Cu2O (space group Pn-3m) was studied in rigid-ion Morse (force field), where its volume equals 13 Å³ per atom. When it is measured, the volume is 12.96 Å³/atom (diffraction).